| formula | space group | system | measured | method | volume [Å³/atom] |
|---|---|---|---|---|---|
| MgHg5S3Se3 | P3m1 | - | - | r2SCAN meta-GGA | 27.3 |
| NbWSSe3 | P3m1 | (0001) biaxial strain, ε = +2% | - | GFN1-xTB (tight binding) | 18.5 |
| Bh CoPt | - | - | CoPt (P4/mmm): volume = 13.34 Å³/atom (diffraction) | EAM (force field) | 12.7 |
| Cs2TiF6 | P-3m1 | - | volume = 18.59 Å³/atom (295 K, diffraction) | PET-MAD-S 1.6 (machine-learned potential) | 18.2 |